Calculated properties

- Mg₅ZnSe₃Te₃ in P3m1: PET-MAD-S 1.6 (machine-learned potential) (remark: without LO-TO splitting) highest Γ-point phonon frequency 320 cm^-1
- Hf₂Rh₃ in I4/mmm: PET-MAD-S 1.6 (machine-learned potential) (remark: without LO-TO splitting) highest Γ-point phonon frequency 191 cm^-1
- NaZnAsO4 in I-4: SevenNet-0 (machine-learned potential) (remark: without LO-TO splitting) highest Γ-point phonon frequency 789 cm^-1
- BaCoNi₃O₈ in R3̄m: PBEsol (remark: without LO-TO splitting) highest Γ-point phonon frequency 608 cm^-1
- CS₂ in P4₂/mnm, under an applied pressure of 2 GPa: rVV10 (remark: without LO-TO splitting) highest Γ-point phonon frequency 1480 cm^-1 [experimental value: CS2 (Cmce) at ambient pressure: highest zone-centre phonon = 1530 cm⁻¹ (ATR infrared)]
- Ni₅PdAl₂ in I4/mmm: PBEsol (remark: without LO-TO splitting) highest Γ-point phonon frequency 360 cm^-1
- Y₂W in I4/mmm, under an applied pressure of 4 GPa: PBEsol (remark: doubtful: it relaxed to a cell whose proportions differ from the given one's by over 8%; without LO-TO splitting) highest Γ-point phonon frequency 179 cm^-1
- Fe₄Pd₃ in I4/mmm: MACE-MPA-0 (machine-learned potential) (remark: without LO-TO splitting) highest Γ-point phonon frequency 217 cm^-1
- Ru3Mo4 in I4/mmm: MACE-MPA-0 (machine-learned potential) (remark: doubtful: it relaxed to a cell whose proportions differ from the given one's by over 8%; without LO-TO splitting) highest Γ-point phonon frequency 219 cm^-1
- L10 FeNi in P4/mmm, at 8 GPa: SevenNet-0 (machine-learned potential) (remark: without LO-TO splitting) highest Γ-point phonon frequency 290 cm^-1
- ordered Al₀.₅Ga₀.₅B₂ in Immm: MACE-MPA-0 (machine-learned potential) (remark: without LO-TO splitting) highest Γ-point phonon frequency 717 cm^-1
- ordered Al₀.₈Ga₀.₂Sb in I4̄: PBEsol (remark: without LO-TO splitting) highest Γ-point phonon frequency 311 cm^-1
- MgMn₃Hg₂Te₆ in C2: PET-OMat-S (machine-learned potential) (remark: without LO-TO splitting) highest Γ-point phonon frequency 244 cm^-1
- AuAlSe₂ in I4̄2d: SevenNet-0 (machine-learned potential) (remark: without LO-TO splitting) highest Γ-point phonon frequency 314 cm^-1
- Ag₆Co in R3̄: PBEsol (remark: without LO-TO splitting) highest Γ-point phonon frequency 182 cm^-1
- NbCu₇ in Fm3̄m: PET-OMat-S (machine-learned potential) (remark: without LO-TO splitting) highest Γ-point phonon frequency 263 cm^-1
- Pd₂In₃Bi in Fmm2: PBEsol (remark: without LO-TO splitting) highest Γ-point phonon frequency 194 cm^-1
- CrFe₅Ni in R3m: MACE-MPA-0 (machine-learned potential) (remark: without LO-TO splitting) highest Γ-point phonon frequency 213 cm^-1
- Ba₂Pd₆GeAs in R3̄m: PET-OMat-S (machine-learned potential) (remark: without LO-TO splitting) highest Γ-point phonon frequency 269 cm^-1
- Cs₄HfO₄ in C2/m: MACE-MPA-0 (machine-learned potential) (remark: without LO-TO splitting) highest Γ-point phonon frequency 644 cm^-1
- CuGe₂As₃ in Cc: MACE-MPA-0 (machine-learned potential) (remark: without LO-TO splitting) highest Γ-point phonon frequency 241 cm^-1
- CsTlIn2Cl4 in P2/m: PBEsol (remark: without LO-TO splitting) highest Γ-point phonon frequency 157 cm^-1
- SrAlGeH in P3m1, (101̄0) biaxial strain, ε = +2%: SevenNet-0 (machine-learned potential) (remark: without LO-TO splitting) highest Γ-point phonon frequency 987 cm^-1 [experimental value: unstrained SrAlGeH (P3m1): highest zone-centre phonon = 1220 cm⁻¹ (powder, FT-IR absorption in a KBr pellet)]
- KInPo in P2₁/m: r2SCAN (remark: without LO-TO splitting) highest Γ-point phonon frequency 173 cm^-1